Simulation summary

PBEsol run on zincblende CdO, (001)-plane biaxial strain: -1.5% finished: theoretical density = 6.562 g/cm^3, mean distance to the closest neighbouring atom = 2.194 angstrom, shortest bond length from O to its first coordination sphere = 2.194 angstrom, maximum distance from O to its first-shell neighbors = 2.194 angstrom, relative change in the (001) interplanar spacing = 2.588 % [observed: unstrained CdO (cubic, Fm-3m): density 8150 kg/m³ (298 K)]
PBE run on BaSr2Sn3O9 (Cmmm) finished: theoretical density = 6.367 g/cm^3, mean distance to the closest neighbouring atom = 2.225 angstrom, lattice parameter along the a axis = 5.849 angstrom, lattice constant b = 17.53 angstrom, unit-cell parameter c = 4.133 angstrom, mean distance between the tin site and the 6 closest atoms = 2.067 angstrom
LDA run on MoPt5 (Cm) finished: theoretical density = 20.13 g/cm^3, mean distance to the closest neighbouring atom = 2.698 angstrom, lattice parameter along the a axis = 10.26 angstrom, lattice constant b = 2.753 angstrom, unit-cell parameter c = 6.497 angstrom, lattice parameter β (conventional cell) = 105.7 °
PBEsol run on L12 MgAg3 finished: theoretical density = 8.511 g/cm^3, mean distance to the closest neighbouring atom = 2.884 angstrom, lattice parameter along the a axis = 4.079 angstrom, mean distance between the silver site and the 12 closest atoms = 2.884 angstrom [observed: a = 4.109 Å (diffraction)]
PBE+D3(BJ) run on Al3Ga3N4Sb2 (Amm2) finished: theoretical density = 5.037 g/cm^3, mean distance to the closest neighbouring atom = 2.060 angstrom, lattice parameter along the a axis = 4.107 angstrom, lattice constant b = 3.227 angstrom, unit-cell parameter c = 29.33 angstrom, mean distance between the antimony site and the 5 closest atoms = 2.902 angstrom
PBE+D3(BJ) run on SbNbSe4 (P-6m2) finished: theoretical density = 6.428 g/cm^3, mean distance to the closest neighbouring atom = 2.703 angstrom, lattice parameter along the a axis = 3.524 angstrom, unit-cell parameter c = 12.74 angstrom, mean distance between the selenium site and the 3 closest atoms = 2.703 angstrom
LDA run on Cr2Nb3N5 (P-6m2) finished: theoretical density = 7.958 g/cm^3, mean distance to the closest neighbouring atom = 2.113 angstrom, lattice parameter along the a axis = 2.837 angstrom, unit-cell parameter c = 13.55 angstrom, mean distance between the chromium site and the 6 closest atoms = 2.053 angstrom
PBE run on Sc2PCl3 (P4/mmm) finished: theoretical density = 2.741 g/cm^3, mean distance to the closest neighbouring atom = 2.544 angstrom, lattice parameter along the a axis = 5.240 angstrom, unit-cell parameter c = 5.012 angstrom, mean first-shell distance at the Cl site = 2.563 angstrom
PBE run on Ce2O2S (P-3m1) finished: theoretical density = 6.205 g/cm^3, mean distance to the closest neighbouring atom = 2.487 angstrom, lattice parameter along the a axis = 3.954 angstrom, unit-cell parameter c = 6.805 angstrom, mean distance between the cerium site and the 4 closest atoms = 2.368 angstrom [observed: density 5990 kg/m³, a = 4.004, c = 6.872 Å (A-type rare earth oxide)]
PBEsol run on Hg2SSe (P3m1) finished: theoretical density = 7.784 g/cm^3, mean distance to the closest neighbouring atom = 2.593 angstrom, lattice parameter along the a axis = 4.257 angstrom, unit-cell parameter c = 13.93 angstrom, mean distance between the mercury site and the 4 closest atoms = 2.609 angstrom
PBE run on La2CdS4 (Fd-3m) finished: theoretical density = 4.215 g/cm^3, mean distance to the closest neighbouring atom = 2.714 angstrom, lattice parameter along the a axis = 11.78 angstrom, mean distance between the lanthanum site and the 6 closest atoms = 2.892 angstrom [observed: La2CdS4 (Th3P4 type, I-43d): density 5.12 g/cm³ (experimental density)]
PBEsol run on rocksalt LaP (Fm-3m) finished: theoretical density = 5.270 g/cm^3, mean distance to the closest neighbouring atom = 2.991 angstrom, lattice parameter along the a axis = 5.982 angstrom, mean distance between the phosphorus site and the 6 closest atoms = 2.991 angstrom [observed: density 5.22 g/cm³, a = 6.01 Å (rock-salt)]
PBE run on AgAuBi2 (Immm) finished: theoretical density = 11.29 g/cm^3, mean distance to the closest neighbouring atom = 2.908 angstrom, lattice parameter along the a axis = 3.672 angstrom, lattice constant b = 4.410 angstrom, unit-cell parameter c = 13.13 angstrom, mean distance between the gold site and the 4 closest atoms = 2.869 angstrom
PBE run on cubic perovskite CsHgF3 finished: theoretical density = 6.377 g/cm^3, mean distance to the closest neighbouring atom = 2.527 angstrom, lattice parameter along the a axis = 4.667 angstrom, mean distance between the mercury site and the 6 closest atoms = 2.334 angstrom [observed: a = 4.57 Å]
PBEsol run on Ir5CoSi2Ge (Pm) finished: theoretical density = 15.61 g/cm^3, mean distance to the closest neighbouring atom = 2.360 angstrom, lattice parameter along the a axis = 6.008 angstrom, lattice constant b = 3.724 angstrom, unit-cell parameter c = 6.120 angstrom, lattice parameter β (conventional cell) = 116.8 °
PBE+D3(BJ) run on As2STe2 (R3m) finished: theoretical density = 6.063 g/cm^3, mean distance to the closest neighbouring atom = 2.727 angstrom, lattice parameter along the a axis = 3.913 angstrom, unit-cell parameter c = 27.08 angstrom, mean first-shell distance at the As site = 2.805 angstrom
PBEsol run on TeO2 (P42/mnm) (remark: doubtful) finished: theoretical density = 6.141 g/cm^3 [observed: TeO2 (tetragonal 422, P41212): density 5990 kg/m³]
PBEsol run on La2V2O7 (Fd-3m) finished: theoretical density = 6.036 g/cm^3, mean distance to the closest neighbouring atom = 2.027 angstrom, lattice parameter along the a axis = 10.27 angstrom, mean distance between the lanthanum site and the 2 closest atoms = 2.223 angstrom
PBEsol run on PbCaTiSnO6 (F-43m) finished: theoretical density = 6.772 g/cm^3, mean distance to the closest neighbouring atom = 2.120 angstrom, lattice parameter along the a axis = 7.937 angstrom, mean distance between the titanium site and the 6 closest atoms = 1.937 angstrom
PBE run on Ba2LaNi3O7 (Pmmm) finished: theoretical density = 6.506 g/cm^3, mean distance to the closest neighbouring atom = 2.117 angstrom, lattice parameter along the a axis = 3.881 angstrom, lattice constant b = 3.915 angstrom, unit-cell parameter c = 11.78 angstrom, mean first-shell distance at the Ni site = 1.974 angstrom
PBE+D3(BJ) run on TaSSe (P2/m) finished: theoretical density = 7.951 g/cm^3, mean distance to the closest neighbouring atom = 2.508 angstrom
PBE run on TaRuN2 (P3m1) finished: theoretical density = 10.20 g/cm^3, mean distance to the closest neighbouring atom = 1.985 angstrom, lattice parameter along the a axis = 3.263 angstrom, unit-cell parameter c = 5.474 angstrom, mean distance between the ruthenium site and the 4 closest atoms = 1.977 angstrom
rev-vdW-DF2 run on AlBNSb (P3m1) finished: theoretical density = 4.253 g/cm^3, mean distance to the closest neighbouring atom = 2.074 angstrom, lattice parameter along the a axis = 2.966 angstrom, unit-cell parameter c = 17.79 angstrom, mean distance between the antimony site and the 3 closest atoms = 2.716 angstrom
PBE run on Ni2Ti2P3F3 (R3) finished: theoretical density = 3.443 g/cm^3, mean distance to the closest neighbouring atom = 2.071 angstrom, lattice parameter along the a axis = 5.455 angstrom, unit-cell parameter c = 20.39 angstrom, mean distance between the phosphorus site and the 4 closest atoms = 2.332 angstrom